Relaxed structures from a DFT study of interstitial Cr in ZnS (F-43m)

They can include metastable forms and reference structures, such as a clean host or a free molecule. Learned potentials proposed many of the starting structures, and made any amorphous part.

A periodic cell (CrS27Zn27, charge +4, atomic moments summing to 1.8 μB), relaxed in r2SCAN:
55
Lattice="-8.0852 0 8.0852 0 8.0852 8.0852 -8.0852 8.0852 0" pbc="T T T"
Zn -0.172 0.16 0.161
Zn -2.556 2.548 0.161
Zn -5.407 5.415 0.285
Zn -0.187 2.538 2.539
Zn -2.561 0.159 2.551
Zn -5.4 2.744 2.74
Zn -8.064 5.397 2.738
Zn -2.744 5.397 2.741
Zn -5.407 8.06 2.738
S -4.059 4.052 4.061
S -6.747 6.734 4.058
S -9.445 9.43 4.093
Zn -5.412 0.298 5.404
Zn -8.069 2.739 5.403
Zn -2.742 2.74 5.397
Zn -10.53 5.406 5.405
Zn -5.409 5.394 5.398
Zn -0.287 5.415 5.401
Zn -8.065 8.062 5.398
Zn -2.748 8.06 5.397
Zn -5.401 10.538 5.401
S -6.749 4.047 6.747
S -4.062 6.728 6.738
S -9.423 6.774 6.786
S -6.775 9.415 6.774
S -12.107 9.462 6.785
S -9.467 12.104 6.773
Zn -5.411 2.735 8.066
Zn -8.071 5.391 8.065
Zn -2.745 5.396 8.06
Zn -10.767 8.123 8.119
Zn -5.397 8.061 8.056
Zn -8.111 10.775 8.102
S -9.454 4.084 9.442
S -6.787 6.776 9.414
S -14.803 9.43 9.449
S -4.098 9.437 9.439
S -9.446 9.456 9.445
S -12.12 12.104 9.424
S -9.447 14.782 9.446
S -12.101 6.778 9.467
S -6.778 12.099 9.462
Zn -5.409 5.409 10.527
Zn -8.122 8.119 10.762
Zn -10.784 10.781 10.778
S -9.472 6.779 12.099
S -12.116 9.416 12.108
S -6.79 9.463 12.1
S -9.426 12.104 12.113
S -14.753 12.22 12.231
S -12.207 14.767 12.209
Cr -13.495 13.52 13.489
S -9.453 9.433 14.79
S -12.235 12.226 14.751
S -14.776 14.767 14.774

A periodic cell (CrS27Zn27, charge +4, atomic moments summing to 3.4 μB), relaxed in r2SCAN with forces of up to 0.16 eV/Å left:
55
Lattice="-8.0852 0 8.0852 0 8.0852 8.0852 -8.0852 8.0852 0" pbc="T T T"
Zn -2.674 2.673 0.004
Zn -5.429 5.429 0.014
Zn -2.657 0.014 2.661
Zn -5.382 2.71 2.705
Zn -0.003 2.672 2.672
Zn -8.066 5.433 2.654
Zn -2.705 5.392 2.708
S -4.046 4.03 4.049
S -6.728 6.726 4.043
S -9.437 9.429 4.046
Zn -8.091 8.086 5.334
Zn -5.423 0.005 5.424
Zn -8.082 2.671 5.418
Zn -2.703 2.71 5.385
Zn -5.383 5.396 5.386
Zn -0.011 5.431 5.431
Zn -10.604 5.554 5.557
Zn -5.569 10.608 5.571
S -6.729 4.029 6.733
S -4.038 6.726 6.732
S -12.131 9.431 6.731
S -9.435 12.119 6.733
S -9.348 6.806 6.831
S -6.821 9.334 6.825
Zn -8.085 0.01 8.086
Zn -5.417 2.67 8.085
Zn -8.089 5.322 8.088
Zn -2.649 5.434 8.069
Zn -10.85 8.087 8.085
Zn -5.329 8.088 8.09
Zn -8.086 10.836 8.09
S -6.831 6.81 9.344
S -9.443 4.028 9.445
S -12.132 6.722 9.448
S -9.351 9.33 9.352
S -14.827 9.427 9.432
S -4.042 9.428 9.442
S -6.73 12.119 9.44
S -9.424 14.827 9.428
S -12.114 12.119 9.57
Zn -5.552 5.567 10.602
Zn -10.597 10.613 10.607
Zn -13.506 8.091 10.754
Zn -8.085 8.088 10.849
S -9.444 6.724 12.135
S -6.729 9.429 12.133
S -12.13 9.56 12.128
S -14.686 12.119 12.141
Cr -12.135 12.119 12.127
S -9.561 12.121 12.117
S -12.125 14.676 12.13
Zn -10.754 8.095 13.505
S -12.139 12.12 14.694
S -9.431 9.428 14.831
S -14.829 14.824 14.834

A periodic cell (CrS27Zn27, charge +2, atomic moments summing to 3.4 μB), relaxed in r2SCAN with forces of up to 0.14 eV/Å left:
55
Lattice="-8.0852 0 8.0852 0 8.0852 8.0852 -8.0852 8.0852 0" pbc="T T T"
Zn -8.072 8.081 0.011
Zn -2.643 0.095 2.677
Zn -5.381 2.713 2.711
Zn -2.673 5.352 2.709
Zn -5.41 7.982 2.675
S -4.029 4.03 4.057
S -6.753 6.672 4.056
S -9.383 9.471 4.06
Zn -8.073 8.072 5.344
Zn -5.412 0.096 5.436
Zn -5.385 5.356 5.402
Zn -2.645 7.979 5.435
Zn -10.764 10.799 5.399
Zn -10.691 5.643 5.5
Zn -5.466 10.509 5.515
S -6.737 4.011 6.752
S -4.033 6.67 6.773
S -9.351 6.792 6.82
S -6.786 9.332 6.821
S -12.105 9.47 6.776
S -9.406 12.122 6.755
Zn -10.74 2.685 8.064
Zn -8.072 5.324 8.098
Zn -10.828 8.071 8.096
Zn -5.309 8.072 8.102
Zn -13.491 10.77 8.128
Zn -8.07 10.81 8.098
Zn -10.73 13.476 8.123
Zn -5.408 13.476 8.075
S -9.405 4.009 9.444
S -12.105 6.67 9.426
S -6.791 6.795 9.376
S -9.351 9.332 9.38
S -4.034 9.471 9.423
S -6.733 12.124 9.443
S -14.793 9.388 9.453
S -9.433 14.842 9.454
S -12.099 12.11 9.583
Zn -5.454 5.638 10.691
Zn -10.677 10.509 10.679
Zn -16.102 10.767 10.767
Zn -8.111 13.479 10.756
Zn -8.068 8.07 10.857
S -9.385 6.667 12.143
S -12.111 9.309 12.143
S -6.758 9.472 12.139
Cr -12.115 12.098 12.141
S -9.583 12.112 12.122
S -12.115 14.921 12.139
S -14.644 12.107 12.159
Zn -8.129 10.772 13.511
Zn -16.111 13.476 13.529
S -12.125 12.111 14.7
S -9.434 9.389 14.827
S -14.791 14.842 14.831

A periodic cell (CrS27Zn27, atomic moments summing to 3.3 μB), relaxed in r2SCAN:
55
Lattice="-8.0852 0 8.0852 0 8.0852 8.0852 -8.0852 8.0852 0" pbc="T T T"
Zn -2.649 2.653 0.038
Zn -5.347 5.347 0.019
Zn -8.036 8.044 0.036
Zn -5.361 2.669 2.713
Zn -8.043 5.35 2.728
Zn -2.657 5.367 2.715
Zn -5.348 8.049 2.731
Zn -10.722 8.059 2.719
Zn -8.055 10.724 2.725
S -4.023 4.024 4.06
S -6.707 6.703 4.076
S -9.422 9.414 4.065
Zn -8.033 2.655 5.432
Zn -10.725 5.36 5.427
Zn -5.364 5.371 5.427
Zn -2.647 8.037 5.436
Zn -13.438 8.066 5.442
Zn -8.079 8.068 5.387
Zn -5.377 10.71 5.441
Zn -10.766 10.769 5.41
Zn -8.058 13.442 5.449
S -9.461 6.731 6.715
S -6.752 9.438 6.723
S -6.705 4.009 6.781
S -4.008 6.699 6.782
S -12.112 9.426 6.76
S -9.429 12.108 6.762
Zn -8.164 5.326 8.006
Zn -5.321 8.166 8.004
Zn -10.786 8.073 8.093
Zn -13.44 10.746 8.134
Zn -8.08 10.783 8.098
Zn -10.734 13.446 8.135
S -7.117 7.117 9.054
S -9.464 9.45 9.427
S -12.043 12.047 9.413
S -9.39 4.003 9.459
S -12.094 6.696 9.456
S -14.784 9.386 9.471
S -4.009 9.391 9.459
S -6.705 12.088 9.451
S -9.382 14.782 9.471
Zn -5.896 5.895 10.337
Zn -8.174 8.176 10.847
Zn -10.74 10.738 10.805
Cr -12.671 12.659 11.658
S -9.39 6.698 12.159
S -12.079 9.373 12.176
S -6.704 9.393 12.153
S -14.889 12.005 12.244
S -9.379 12.074 12.168
S -12.017 14.886 12.229
S -9.384 9.387 14.863
S -12.082 12.068 14.853
S -14.78 14.78 14.856

A periodic cell (CrS27Zn27, charge +1, atomic moments summing to 4.1 μB), relaxed in r2SCAN with forces of up to 0.12 eV/Å left:
55
Lattice="-8.0852 0 8.0852 0 8.0852 8.0852 -8.0852 8.0852 0" pbc="T T T"
Zn -2.669 2.67 0.009
Zn -5.382 5.375 0.008
Zn -8.069 8.061 0.013
Zn -5.371 2.686 2.712
Zn -8.075 5.376 2.701
Zn -2.681 5.367 2.71
Zn -5.389 8.042 2.694
Zn -10.75 8.082 2.691
Zn -8.068 10.753 2.695
S -4.027 4.023 4.058
S -6.725 6.703 4.059
S -9.42 9.419 4.052
Zn -8.074 2.67 5.414
Zn -5.374 5.369 5.403
Zn -2.663 8.04 5.419
Zn -13.478 8.082 5.417
Zn -8.053 8.089 5.352
Zn -10.771 10.769 5.399
Zn -8.064 13.459 5.41
Zn -5.455 10.635 5.482
Zn -10.605 5.532 5.559
S -12.118 9.419 6.749
S -9.425 12.109 6.745
S -6.72 4.018 6.751
S -4.027 6.702 6.756
S -9.337 6.811 6.833
S -6.76 9.386 6.789
Zn -8.07 5.324 8.098
Zn -10.817 8.089 8.116
Zn -5.323 8.09 8.08
Zn -13.472 10.755 8.102
Zn -8.072 10.814 8.098
Zn -10.759 13.46 8.105
S -9.417 4.017 9.447
S -12.11 6.701 9.444
S -6.807 6.815 9.362
S -14.806 9.4 9.447
S -9.383 9.388 9.41
S -4.024 9.421 9.448
S -9.419 14.798 9.448
S -12.128 12.114 9.475
S -6.716 12.107 9.452
Zn -5.536 5.534 10.634
Zn -10.689 10.639 10.717
Zn -8.09 8.091 10.844
S -9.413 6.701 12.14
S -12.111 9.381 12.143
S -6.721 9.421 12.144
S -14.783 12.112 12.126
Cr -12.124 12.273 12.142
S -12.112 14.811 12.14
S -9.446 12.113 12.156
S -9.416 9.399 14.838
S -12.097 12.112 14.806
S -14.804 14.798 14.835

A periodic cell (CrS27Zn27, charge +3, atomic moments summing to 2.7 μB), relaxed in r2SCAN with forces of up to 0.12 eV/Å left:
55
Lattice="-8.0852 0 8.0852 0 8.0852 8.0852 -8.0852 8.0852 0" pbc="T T T"
Zn -2.7 2.705 0.01
Zn -2.705 0.044 2.687
Zn -5.376 2.704 2.692
Zn -5.555 7.937 2.878
S -4.032 4.05 4.037
S -9.43 9.45 4.043
S -6.805 6.668 4.131
Zn -2.649 2.759 5.378
Zn -5.315 5.405 5.392
Zn -8.073 8.169 5.389
S -6.82 4.143 6.65
S -9.336 6.668 6.654
S -4.041 6.763 6.745
S -6.725 9.457 6.746
S -9.418 12.153 6.734
S -12.12 9.448 6.873
Zn -5.586 2.907 7.94
Zn -10.592 7.939 7.891
Zn -2.643 5.445 8.042
Zn -8.081 5.415 8.147
Zn -5.371 8.128 8.096
Zn -8.056 10.855 8.052
S -9.437 4.056 9.431
S -6.728 6.768 9.429
S -12.116 6.887 9.431
S -14.692 9.448 9.445
Cr -12.108 9.455 9.431
S -9.56 9.454 9.431
S -4.039 9.455 9.435
S -12.121 12.029 9.434
S -6.72 12.141 9.443
S -9.433 14.855 9.444
Zn -8.077 13.507 10.723
Zn -8.108 2.764 10.822
Zn -10.741 5.404 10.817
Zn -5.434 5.448 10.831
Zn -8.072 8.082 10.814
Zn -10.605 10.999 10.958
S -12.122 9.45 12.003
S -9.426 6.759 12.132
S -6.73 9.452 12.125
S -14.825 12.15 12.139
S -12.117 14.85 12.126
S -9.338 12.233 12.22
Zn -8.082 5.426 13.476
Zn -10.744 8.08 13.488
Zn -5.423 8.077 13.461
Zn -8.084 10.738 13.477
Zn -13.506 10.856 13.504
Zn -10.836 13.506 13.478
S -9.433 9.451 14.831
S -12.116 12.147 14.837
S -14.82 14.843 14.824
Zn -8.095 8.081 16.137
Zn -13.506 13.491 16.14

A periodic cell (CrS27Zn27, charge +2, atomic moments summing to 3.3 μB), relaxed in r2SCAN:
55
Lattice="-8.0852 0 8.0852 0 8.0852 8.0852 -8.0852 8.0852 0" pbc="T T T"
Zn -0.012 2.672 2.67
Zn -2.724 5.383 2.689
Zn -5.43 8.087 2.663
S -4.067 4.044 4.026
S -6.738 6.712 4.017
S -9.475 9.441 4.016
Zn -8.104 8.089 5.215
Zn -2.731 2.709 5.358
Zn -5.4 5.384 5.375
Zn -2.697 8.085 5.393
S -6.735 4.008 6.702
S -9.458 6.685 6.711
S -4.048 6.715 6.712
S -12.163 9.442 6.699
S -6.763 9.438 6.73
S -9.479 12.141 6.698
Zn -5.432 2.668 8.077
Zn -8.113 5.2 8.067
Zn -2.703 5.404 8.078
Zn -10.966 8.082 8.061
Cr -8.103 8.098 8.076
Zn -5.249 8.088 8.08
Zn -0.021 8.079 8.072
Zn -2.702 10.754 8.076
Zn -8.118 10.984 8.087
S -9.474 4.007 9.447
S -12.161 6.714 9.437
S -6.751 6.684 9.428
S -14.85 9.414 9.418
S -9.455 9.428 9.418
S -12.149 12.109 9.393
S -6.729 12.147 9.448
S -9.45 14.813 9.418
S -4.043 9.432 9.452
Zn -2.7 8.064 10.765
Zn -5.396 10.785 10.779
Zn -13.439 13.406 10.82
Zn -8.113 13.494 10.758
Zn -8.104 8.084 10.93
Zn -10.891 10.882 10.863
S -9.469 6.71 12.128
S -12.149 9.403 12.117
S -6.733 9.435 12.129
S -14.861 12.114 12.114
S -9.425 12.111 12.122
S -12.155 14.816 12.116
Zn -13.416 10.868 13.385
Zn -10.861 13.407 13.401
Zn -8.098 5.401 13.47
Zn -5.426 8.067 13.477
Zn -8.108 10.749 13.481
S -9.453 9.415 14.818
S -12.142 12.11 14.832
S -14.848 14.809 14.812
Zn -13.503 13.491 16.146

A periodic cell (CrS27Zn27, charge +1, atomic moments summing to 3.9 μB), relaxed in r2SCAN:
55
Lattice="-8.0852 0 8.0852 0 8.0852 8.0852 -8.0852 8.0852 0" pbc="T T T"
Zn -5.39 2.711 2.813
Zn -8.127 5.458 2.76
Zn -10.717 8.047 2.758
S -4.023 4.058 4.066
S -6.711 6.742 4.058
S -9.422 9.45 4.056
Zn -10.704 5.465 5.34
Zn -8.069 2.711 5.412
Zn -5.383 5.392 5.412
Zn -8.124 8.045 5.351
Zn -13.462 8.1 5.408
Zn -10.782 10.785 5.409
S -4.024 6.733 6.742
S -6.765 9.404 6.713
S -9.434 12.143 6.737
S -6.724 4.045 6.753
S -9.417 6.744 6.766
S -12.12 9.436 6.751
Zn -10.673 2.71 8.098
Zn -8.066 5.391 8.094
Zn -13.465 5.508 8.094
Zn -5.38 8.003 8.102
Zn -16.157 8.104 8.102
Zn -10.779 8.103 8.093
Zn -13.464 10.79 8.096
Zn -8.172 10.793 8.1
Cr -5.363 10.789 8.086
Zn -10.782 13.475 8.098
S -14.81 9.439 9.442
S -12.119 12.13 9.445
S -9.427 14.824 9.432
S -9.413 4.061 9.457
S -6.739 6.733 9.455
S -12.102 6.754 9.457
S -9.431 9.425 9.453
S -3.998 9.4 9.488
S -6.761 12.172 9.481
Zn -10.767 5.405 10.798
Zn -13.469 8.103 10.782
Zn -8.078 8.093 10.796
Zn -16.155 10.785 10.78
Zn -10.778 10.792 10.781
Zn -13.462 13.48 10.782
S -9.423 6.745 12.143
S -12.109 9.428 12.129
S -14.827 12.146 12.124
S -9.421 12.12 12.136
S -12.124 14.826 12.137
S -6.739 9.428 12.154
Zn -13.461 10.798 13.386
Zn -8.08 5.404 13.482
Zn -10.771 8.094 13.485
S -9.414 9.428 14.825
S -12.075 12.183 14.793
S -14.83 14.843 14.821

A periodic cell (CrS27Zn27, atomic moments summing to 3.2 μB), relaxed in r2SCAN with forces of up to 0.12 eV/Å left:
55
Lattice="-8.0852 0 8.0852 0 8.0852 8.0852 -8.0852 8.0852 0" pbc="T T T"
Zn -8.084 10.756 2.681
S -4.045 4.022 4.022
S -6.75 6.73 4.024
S -9.429 9.413 4.03
Cr -5.398 2.219 5.378
Zn -5.402 5.414 5.372
Zn -8.085 8.085 5.387
Zn -10.665 10.818 5.396
S -6.747 4.021 6.726
S -9.43 6.708 6.717
S -4.048 6.724 6.725
S -6.743 9.426 6.733
S -9.389 12.168 6.742
S -11.899 9.635 6.961
Zn -8.106 5.389 8.087
Zn -2.686 5.402 8.079
Zn -10.747 8.02 8.105
Zn -5.399 8.08 8.07
Zn -8.098 10.775 8.087
Zn -2.692 10.761 8.07
Zn -13.462 10.814 8.197
S -9.432 4.013 9.422
S -12.14 6.712 9.421
S -6.734 6.705 9.415
S -14.829 9.403 9.422
S -9.439 9.407 9.419
S -4.045 9.416 9.411
S -6.759 12.177 9.373
S -9.438 14.852 9.412
S -12.11 12.172 9.461
Zn -5.421 10.813 10.641
Zn -10.772 5.389 10.743
Zn -8.137 8.011 10.724
Zn -8.107 13.495 10.748
Zn -13.472 8.082 10.772
Zn -2.719 8.08 10.786
Zn -10.773 10.776 10.757
Zn -13.49 13.456 10.785
S -6.982 9.625 11.874
S -9.445 6.701 12.12
S -12.122 9.422 12.111
S -14.833 12.094 12.112
S -9.481 12.176 12.093
S -12.109 14.746 12.087
Zn -8.214 10.816 13.432
Zn -13.473 16.025 13.438
Zn -10.786 8.077 13.457
Zn -13.476 10.772 13.463
Zn -16.155 13.462 13.455
Zn -10.804 13.464 13.473
S -9.44 9.413 14.804
S -12.124 12.095 14.817
S -14.837 14.758 14.814
Zn -8.064 8.073 16.121
Zn -13.471 13.469 16.132

A periodic cell (CrS27Zn27, charge +2, atomic moments summing to 3.3 μB), relaxed in r2SCAN:
55
Lattice="-8.0852 0 8.0852 0 8.0852 8.0852 -8.0852 8.0852 0" pbc="T T T"
S -4.047 4.04 4.025
S -6.772 6.746 4.003
S -9.424 9.403 4.014
Cr -5.397 2.708 5.367
Zn -5.388 5.592 5.372
Zn -8.085 8.092 5.385
Zn -10.626 10.776 5.381
Zn -5.392 10.768 5.375
Zn -8.073 13.443 5.371
S -6.735 4.043 6.721
S -9.442 6.717 6.702
S -12.132 9.374 6.729
S -6.739 9.415 6.717
S -9.42 12.127 6.749
S -4.018 6.75 6.753
Zn -10.735 8.014 8.124
Zn -5.403 8.098 8.061
Zn -8.076 10.754 8.057
Zn -5.39 13.443 8.053
Zn -10.773 13.476 8.084
Zn -8.092 16.156 8.08
Zn -8.172 5.478 8.154
Zn -13.477 10.779 8.232
S -9.438 4.009 9.416
S -12.157 6.717 9.415
S -6.716 6.716 9.422
S -14.841 9.403 9.433
S -9.438 9.421 9.413
S -4.026 9.402 9.403
S -12.103 12.124 9.437
S -6.769 12.13 9.4
S -9.44 14.819 9.415
Zn -5.396 10.779 10.596
Zn -10.694 5.486 10.677
Zn -8.151 8.011 10.702
Zn -8.105 13.485 10.746
Zn -13.476 8.091 10.777
Zn -2.692 8.071 10.761
Zn -16.162 10.775 10.78
Zn -10.791 10.753 10.779
Zn -13.481 13.442 10.782
S -9.432 6.72 12.14
S -12.135 9.414 12.114
S -6.751 9.377 12.101
S -14.823 12.101 12.116
S -9.448 12.131 12.083
S -12.105 14.778 12.092
Zn -10.796 8.098 13.455
Zn -8.251 10.781 13.457
Zn -10.795 13.44 13.465
Zn -13.487 15.974 13.454
S -9.444 9.4 14.824
S -12.135 12.105 14.803
S -14.85 14.779 14.832
Zn -10.801 10.775 16.131

A periodic cell (CrS27Zn27, charge +3, atomic moments summing to 2.6 μB), relaxed in r2SCAN with forces of up to 0.11 eV/Å left:
55
Lattice="-8.0852 0 8.0852 0 8.0852 8.0852 -8.0852 8.0852 0" pbc="T T T"
Zn -8.207 5.537 2.838
Zn -10.682 8.028 2.794
Zn -5.389 2.72 2.943
S -4.003 4.079 4.084
S -6.699 6.742 4.065
S -9.424 9.471 4.057
Zn -10.639 5.536 5.271
Zn -8.174 8.019 5.301
Zn -8.044 2.701 5.433
Zn -5.387 5.381 5.436
Zn -13.456 8.111 5.421
Zn -10.796 10.781 5.427
S -4.01 6.728 6.732
S -9.448 12.164 6.717
S -6.721 4.036 6.759
S -9.413 6.745 6.777
S -12.122 9.432 6.752
S -6.717 9.477 6.761
Zn -10.535 2.718 8.087
Zn -8.042 5.383 8.09
Zn -13.471 5.622 8.092
Zn -5.38 7.905 8.096
Zn -16.139 8.113 8.108
Zn -10.795 8.114 8.088
Zn -13.461 10.786 8.097
Zn -8.313 10.808 8.106
Cr -5.377 10.759 8.098
Zn -10.799 13.462 8.102
S -14.807 9.437 9.439
S -4.03 9.466 9.449
S -12.121 12.125 9.443
S -6.688 12.074 9.409
S -9.432 14.825 9.421
S -9.392 4.076 9.471
S -6.744 6.729 9.466
S -12.094 6.755 9.469
S -9.445 9.406 9.467
Zn -10.753 5.417 10.807
Zn -13.476 8.114 10.766
Zn -8.087 8.083 10.802
Zn -16.138 10.778 10.767
Zn -10.796 10.79 10.764
Zn -13.458 13.465 10.764
S -9.424 6.749 12.141
S -12.097 9.408 12.113
S -9.419 12.096 12.142
S -14.843 12.16 12.109
S -12.138 14.827 12.131
S -6.75 9.405 12.164
Zn -13.457 10.807 13.248
Zn -8.092 5.416 13.466
Zn -10.763 8.086 13.474
S -9.396 9.404 14.813
S -14.843 14.845 14.806
S -12.153 12.075 14.872

A periodic cell (CrS27Zn27, charge +3, atomic moments summing to 2.6 μB), relaxed in r2SCAN with forces of up to 0.14 eV/Å left:
55
Lattice="-8.0852 0 8.0852 0 8.0852 8.0852 -8.0852 8.0852 0" pbc="T T T"
Cr -2.689 2.661 2.712
S -4.003 3.974 4.02
S -6.744 6.736 4.032
S -9.426 9.453 4.06
Zn -13.49 8.073 5.417
Zn -5.529 5.528 5.539
Zn -8.003 8.019 5.492
Zn -10.788 10.793 5.638
S -6.733 4 6.765
S -9.457 6.731 6.751
S -4.016 6.726 6.766
S -12.145 9.392 6.777
S -6.737 9.458 6.753
S -9.4 12.15 6.778
Zn -7.958 5.523 7.976
Zn -5.483 8.011 8.002
Zn -10.771 8.104 8.129
Zn -13.44 10.773 8.133
Zn -8.112 10.769 8.123
Zn -10.78 13.45 8.131
Zn -5.407 13.486 8.079
Zn -8.081 16.16 8.086
S -12.157 6.745 9.42
S -14.801 9.393 9.424
S -6.766 12.15 9.419
S -9.409 14.8 9.432
S -9.473 3.976 9.484
S -6.722 6.731 9.474
S -9.435 9.427 9.459
S -4.026 9.465 9.459
S -12.119 12.114 9.454
Zn -10.781 5.607 10.788
Zn -13.45 8.107 10.802
Zn -8.111 8.096 10.786
Zn -15.933 10.797 10.78
Zn -10.784 10.777 10.798
Zn -5.63 10.791 10.803
Zn -13.44 13.454 10.79
Zn -8.113 13.452 10.806
Zn -10.776 15.976 10.797
S -12.122 9.424 12.145
S -9.437 12.11 12.142
S -9.41 6.743 12.169
S -6.766 9.395 12.165
S -14.797 12.153 12.171
S -12.144 14.804 12.166
Zn -10.789 8.098 13.468
Zn -13.456 10.771 13.463
Zn -8.11 10.783 13.468
Zn -16.154 13.493 13.506
Zn -10.771 13.457 13.463
S -9.41 9.396 14.809
S -12.156 12.149 14.805
S -14.825 14.822 14.841
Zn -10.773 10.792 15.94

A periodic cell (CrS27Zn27, charge +2, atomic moments summing to 3.3 μB), relaxed in r2SCAN:
55
Lattice="-8.0852 0 8.0852 0 8.0852 8.0852 -8.0852 8.0852 0" pbc="T T T"
Zn -2.677 0.197 2.674
Zn -5.373 2.697 2.692
Zn -7.914 5.378 2.689
S -4.025 4.017 4.026
S -6.708 6.729 4.054
S -9.395 9.436 4.059
Zn -8.022 2.615 5.438
Zn -2.693 2.696 5.373
Zn -5.364 5.359 5.364
Zn -8.06 8.08 5.388
Zn -5.383 10.757 5.381
Zn -5.467 0.088 5.468
Zn -10.769 5.384 5.542
S -6.719 4.021 6.721
S -9.387 6.725 6.741
S -4.055 6.734 6.706
S -12.092 9.403 6.736
S -6.722 9.416 6.723
S -9.4 12.092 6.71
Zn -2.685 5.385 7.905
Zn -7.99 0.081 7.991
Zn -5.436 2.614 8.021
Zn -10.761 2.696 8.082
Zn -13.444 5.375 8.085
Zn -8.079 5.35 8.081
Zn -10.766 8.04 8.086
Zn -5.391 8.081 8.058
Zn -8.063 10.757 8.063
S -9.417 4.014 9.423
S -12.111 6.706 9.422
S -6.737 6.726 9.392
S -14.806 9.403 9.446
S -9.395 9.383 9.399
S -4.059 9.438 9.393
S -12.119 12.064 9.415
S -6.712 12.092 9.404
S -9.415 14.816 9.416
Zn -8.08 2.695 10.764
Zn -10.765 5.369 10.763
Zn -5.534 5.391 10.774
Zn -13.446 8.046 10.764
Zn -8.084 8.041 10.77
Zn -10.767 10.575 10.772
Cr -10.768 13.484 10.761
S -9.419 6.703 12.112
S -12.136 9.38 12.14
S -6.732 9.405 12.094
S -14.817 12.091 12.129
S -9.415 12.068 12.128
S -12.103 14.818 12.116
Zn -8.081 5.378 13.445
Zn -10.759 8.048 13.445
S -9.445 9.404 14.809
S -12.129 12.087 14.821
S -14.807 14.784 14.813

A periodic cell (CrS27Zn27, charge +2, atomic moments summing to 3.3 μB), relaxed in r2SCAN:
55
Lattice="-8.0852 0 8.0852 0 8.0852 8.0852 -8.0852 8.0852 0" pbc="T T T"
Zn -0.105 0.117 0.101
Zn -2.658 2.651 0.065
Zn -5.407 5.415 0.18
Zn -2.629 0.108 2.621
Zn -0.072 2.648 2.65
Zn -5.397 2.729 2.712
Zn -8.082 5.403 2.722
Zn -2.719 5.383 2.714
Zn -5.412 8.072 2.719
S -4.059 4.047 4.053
S -6.751 6.736 4.06
S -9.446 9.435 4.074
Zn -5.407 0.224 5.399
Zn -8.089 2.729 5.403
Zn -2.72 2.728 5.39
Zn -10.639 5.406 5.406
Zn -5.404 5.395 5.397
Zn -0.183 5.417 5.404
Zn -8.088 8.079 5.395
Zn -2.724 8.074 5.407
Zn -5.404 10.613 5.396
S -6.753 4.05 6.747
S -4.065 6.737 6.746
S -9.43 6.756 6.771
S -6.768 9.411 6.766
S -12.112 9.462 6.775
S -9.459 12.117 6.766
Zn -5.413 2.728 8.081
Zn -8.09 5.39 8.086
Zn -2.729 5.405 8.076
Zn -10.778 8.103 8.106
Zn -5.399 8.079 8.085
Zn -8.104 10.778 8.096
S -9.446 4.052 9.442
S -6.777 6.76 9.427
S -14.814 9.438 9.449
S -9.449 9.447 9.44
S -4.078 9.437 9.441
S -12.127 12.117 9.432
S -9.448 14.809 9.445
S -12.113 6.759 9.463
S -6.772 12.115 9.454
Zn -5.408 5.41 10.628
Zn -8.117 8.108 10.77
Zn -10.79 10.781 10.783
S -9.465 6.76 12.11
S -12.121 9.408 12.117
S -6.78 9.463 12.106
S -14.848 12.098 12.135
S -9.439 12.119 12.121
S -12.146 14.841 12.142
Cr -13.498 13.516 13.486
S -9.451 9.44 14.81
S -12.144 12.098 14.846
S -14.837 14.848 14.839

A periodic cell (CrS27Zn27, charge +3, atomic moments summing to 2.6 μB), relaxed in r2SCAN with forces of up to 0.12 eV/Å left:
55
Lattice="-8.0852 0 8.0852 0 8.0852 8.0852 -8.0852 8.0852 0" pbc="T T T"
Zn -0.152 0.149 0.144
Zn -2.632 2.643 0.098
Zn -5.422 5.42 0.25
Zn -2.587 0.149 2.575
Zn -0.109 2.64 2.607
Zn -5.395 2.726 2.738
Zn -8.069 5.397 2.735
Zn -2.738 5.392 2.733
Zn -5.41 8.07 2.734
S -4.061 4.049 4.065
S -6.753 6.739 4.062
S -9.437 9.441 4.076
Zn -5.41 0.223 5.399
Zn -8.071 2.723 5.409
Zn -2.739 2.723 5.394
Zn -10.562 5.418 5.382
Zn -5.408 5.399 5.399
Zn -0.261 5.415 5.405
Zn -8.076 8.079 5.398
Zn -2.739 8.078 5.409
Zn -5.407 10.601 5.394
S -6.749 4.05 6.746
S -4.062 6.733 6.742
S -9.423 6.769 6.778
S -12.119 9.447 6.773
S -6.767 9.424 6.768
S -9.475 12.101 6.772
Zn -5.416 2.721 8.066
Zn -8.079 5.394 8.074
Zn -2.738 5.401 8.068
Zn -10.774 8.113 8.111
Zn -5.394 8.078 8.069
Zn -8.11 10.776 8.102
S -9.452 4.085 9.443
S -6.783 6.778 9.414
S -9.447 9.446 9.442
S -4.088 9.442 9.44
S -12.118 12.095 9.414
S -12.108 6.772 9.468
S -14.813 9.438 9.457
S -6.774 12.094 9.469
S -9.447 14.793 9.451
Zn -5.394 5.416 10.539
Zn -8.12 8.115 10.769
Zn -10.782 10.778 10.779
S -9.478 6.777 12.107
S -12.123 9.422 12.117
S -6.779 9.45 12.111
S -9.42 12.098 12.116
S -14.825 12.178 12.145
S -12.184 14.766 12.172
Cr -13.487 13.453 13.488
S -9.455 9.443 14.81
S -12.141 12.163 14.841
S -14.804 14.765 14.794
